compound  space group  case  functional  remark  highest phonon wavenumber at q = 0 (without LO–TO splitting) [1/cm]  lab value
C  -  sheet  DFT (PBE)  without LO-TO splitting  1560  -
LuTaO4  P-4m2  -  MACE-MPA-0 (machine-learned potential)  without LO-TO splitting  657  -
aluminium tantalate (AlTaO4)  Cmmm  -  PET-OMAD-S (machine-learned potential)  without LO-TO splitting  831  -
Au2CoIn  P3m1  -  SevenNet-l3i5 (machine-learned potential)  without LO-TO splitting  203  -
wurtzite boron arsenide  -  -  DFT (r2SCAN)  without LO-TO splitting  713  BAs (zinc blende, F-43m): highest zone-centre phonon = 697.7 cm⁻¹ (single crystal, Raman spectroscopy)
Al4TeSeS2  P3m1  under 1.5 GPa pressure  r2SCAN+D3(BJ)  without LO-TO splitting  480  -
double perovskite Ba2ScNbO6  Fm-3m  +0.8% isotropic strain within the (001) plane  DFT (PBEsol)  without LO-TO splitting  782  -
Na2MgGeO4  Pmm2  -  DFT (PBEsol)  without LO-TO splitting  621  -
Pb2InNbO6  Amm2  -  MACE-MPA-0 (machine-learned potential)  without LO-TO splitting  698  -
PZT 50/50 (Pb2ZrTiO6)  R3m  -  DFT (PBE)  without LO-TO splitting  766  -
Co3Pd4Sn4  P3m1  -  SevenNet-0 (machine-learned potential)  without LO-TO splitting  210  -
InAlO3  C2/m  -  MACE-MPA-0 (machine-learned potential)  without LO-TO splitting  741  -